Computed values

Q: What does r²SCAN give for the (01-13) surface of Sc3ZnGa2 (P-3m1)?
A: The E_surf is 1.41 J m-2.

Q: What does r²SCAN+rVV10 give for bismuth oxysulphide (I4/mmm, tetragonal)?
A: The calculated band gap is 1.18 eV.

Task: estimate the AFQMC on the volume (with the RPA's size correction and r²SCAN's curve) result for calcite-type aluminium orthoborate (R-3c, rhombohedral).
Answer: AFQMC bulk modulus 217 GPa and V_0 (AFQMC) 7.94 Å³ per atom
Measurements on it find a bulk modulus of 207.2 GPa (synchrotron powder XRD in a diamond anvil cell at room temperature) and a volume of 7.91 Å³/atom (diffraction).

Q: What does r²SCAN give for the (010) face of thorium ruthenium silicide ThRuSi2 (P21/m, monoclinic)?
A: The E_surf is 1.66 J m-2.

Q: What does r²SCAN give for La4Zn2O (Pbam)?
A: The density ρ is 6.05 g/cm^3, the decomposition energy ΔE_d (compound minus competing phases) is 197 meV/atom, the cohesive energy of the solid is 3.95 eV/atom and the total DOS at the Fermi energy is 0.76 per eV per atom.

Task: estimate the r²SCAN result for D019 Fe3Ge.
Answer: modulus of elasticity in shear 57 GPa and Young's modulus (Y) 151 GPa

Q: What does r²SCAN+rVV10 give for YTeBr (Pmmn, orthorhombic)?
A: The modulus of elasticity in shear is 11 GPa and the Young's modulus (Y) is 29 GPa.

Q: What does r²SCAN+U give for 6H-BaFeO3 (P63/mmc, hexagonal)?
A: The V/N is 12.8 Å³ per atom.
As measured, BaFeO3 (R3m) has a volume of 13.08 Å³/atom (293 K, diffraction).

Q: What does r²SCAN+rVV10 give for the (010) face of švenekite (monocalcium arsenate)?
A: The ionization potential (IP) is 7.68 eV.

Task: estimate the r²SCAN result for the tungsten oxide W3O8 (Cmmm, orthorhombic) (remark: the magnetic order is undecided).
Answer: largest site-resolved magnetic moment 0.42 μ_B, volume magnetization μ_0M 0.10 T, abs((N_↑ − N_↓)/(N_↑ + N_↓)) at E_F 35 % and FM stabilisation energy against the most favourable competing order -1 meV per magnetic atom

Task: estimate the r²SCAN result for ThHg2Sn (I4/mmm).
Answer: modulus of elasticity in shear 21 GPa and Young's modulus (Y) 57 GPa

Task: estimate the r²SCAN result for the scandium sulfide Sc3S2 (R-3m, rhombohedral).
Answer: bulk modulus K 89 GPa

Task: estimate the r²SCAN result for MnCo5Ga4 intermetallic (R-3m, rhombohedral) (remark: the magnetic order is undecided).
Answer: magnetization M 0.00 μ_B/atom

Q: What does G0W0@r²SCAN (with r²SCAN's spin-orbit coupling added) give for ZrP2O6F2 (P-3m1, trigonal)?
A: The minimum vertical band gap from one-shot GW with spin-orbit coupling is 7.75 eV and the calculated energy difference between the lowest direct and fundamental quasiparticle gaps (G₀W₀ including spin–orbit coupling) is 0.00 eV.

Q: What does r²SCAN+rVV10 give for LaMgGa intermetallic (P-62m, hexagonal)?
A: The E_f is -0.54 eV/atom.

Task: estimate the r²SCAN result for antiperovskite La3InN (Pm-3m).
Answer: density ρ 6.67 g/cm^3, decomposition energy ΔE_d (compound minus competing phases) -76 meV/atom, cohesive energy of the solid 4.83 eV/atom and total DOS at the Fermi energy 0.44 per eV per atom
Measurements on it find a density of 6.821 g/cm³ (cubic, calculated from X-ray lattice parameter).

Task: estimate the r²SCAN result for the (20-21) surface of MnRu3 (P63/mmc).
Answer: E_surf 2.67 J m-2

Task: estimate the r²SCAN result for Sc4TiCo5 (P4/mmm).
Answer: density ρ 5.78 g/cm^3, decomposition energy ΔE_d (compound minus competing phases) 6 meV/atom, cohesive energy of the solid 4.76 eV/atom and total DOS at the Fermi energy 0.35 per eV per atom

Q: What does r²SCAN give for Ba5La3Se8 (R-3m)?
A: The magnetization M is 0.00 μ_B/atom.

Task: estimate the rev-vdW-DF2 result for tetrachlorodiphosphine (P-1, triclinic).
Answer: density ρ 2.07 g/cm^3 and decomposition energy ΔE_d (compound minus competing phases) 40 meV/atom

Q: What does r²SCAN, at 300 K with vibrations give for NaHgPO4 (Cmcm)?
A: The r2SCAN volume at 300 K including vibrational effects is 12.95 Å³ per atom.

Task: estimate the the RPA on the bulk modulus (on r²SCAN's orbitals) result for the scandium titanium oxide Sc2TiO5 (Cmc21, orthorhombic).
Answer: B_0 (RPA) 174 GPa

Task: estimate the evGW0 result for the rubidium gold germanide Rb3AuGe4 (Pmmn, orthorhombic).
Answer: calculated band gap 1.70 eV

Q: What does r²SCAN give for CsGdS4 (P4/nbm)?
A: The density ρ is 4.43 g/cm^3, the decomposition energy ΔE_d (compound minus competing phases) is 9 meV/atom and the cohesive energy of the solid is 4.16 eV/atom.